{"compound": "CuZr", "space_group": "Pm-3m", "system": "+0.8% uniaxial strain along [110]", "method": "MACE-MPA-0 (machine-learned potential)", "volume [Å^3/atom]": 17.5}
{"compound": "hexagonal NaSb", "space_group": "P63/mmc, no. 194", "method": "GGA-PBEsol", "volume [Å^3/atom]": 35.8, "lab value": "NaSb (P21/c): volume 29.80 Å³/atom (diffraction)"}
{"compound": "CrMnSb2", "space_group": "P-3m1", "method": "GGA-PBE", "volume [Å^3/atom]": 20.0}
{"compound": "rhombohedral MgZn3SnO6", "space_group": "R3m, no. 160", "system": "-1% uniaxial strain parallel to [1-100]", "method": "SevenNet-l3i5 (machine-learned potential)", "volume [Å^3/atom]": 12.3}
{"compound": "orthorhombic MgAg2", "space_group": "Cmcm, no. 63", "system": "under 8 GPa", "method": "WC", "remark": "doubtful: this method may have relaxed the cell to another structure than the given one", "volume [Å^3/atom]": 16.0}
{"compound": "tetragonal LiNd2AgBi4", "space_group": "P-4m2, no. 115", "method": "GGA-PBE", "volume [Å^3/atom]": 28.0}
{"compound": "tetragonal ordered AlP0.5As0.5", "space_group": "P-4m2, no. 115", "method": "GGA-PBE", "volume [Å^3/atom]": 22.2}
{"compound": "cubic Co6MnO8", "space_group": "Fm-3m, no. 225", "method": "GGA-PBE", "remark": "not the ground state", "volume [Å^3/atom]": 10.0}
{"compound": "orthorhombic WTiO4", "space_group": "Cmmm, no. 65", "system": "under 8 GPa", "method": "GGA-PBEsol", "volume [Å^3/atom]": 10.4}
{"compound": "trigonal CuBiS2", "space_group": "P3m1, no. 156", "method": "GGA-PBEsol", "volume [Å^3/atom]": 22.5, "lab value": "CuBiS2 (Pnma): volume 21.85 Å³/atom (diffraction)"}
{"compound": "hexagonal ordered W0.5Mo0.5SeTe", "space_group": "P-6m2, no. 187", "system": "+2.4% (0001) biaxial strain", "method": "rev-vdW-DF2", "volume [Å^3/atom]": 23.7}
{"compound": "orthorhombic ordered BaZr0.5Ti0.5O3", "space_group": "Amm2, no. 38", "method": "MACE-MPA-0 (machine-learned potential)", "volume [Å^3/atom]": 14.6}
{"compound": "tetragonal CsInCl4", "space_group": "P42/nmc, no. 137", "system": "under 4 GPa", "method": "GGA-PBEsol", "volume [Å^3/atom]": 29.8}
{"compound": "BaSrHf2O6", "space_group": "P4/mmm", "method": "GGA-PBEsol", "volume [Å^3/atom]": 14.1}
{"compound": "tetragonal ordered Zr0.5Ti0.5O2", "space_group": "I-4m2, no. 119", "system": "-1% (001) biaxial strain", "method": "PET-MAD-S 1.6 (machine-learned potential)", "volume [Å^3/atom]": 12.8}
{"compound": "tetragonal GeZn2PSb", "space_group": "P4mm, no. 99", "method": "MACE-MPA-0 (machine-learned potential)", "volume [Å^3/atom]": 22.5}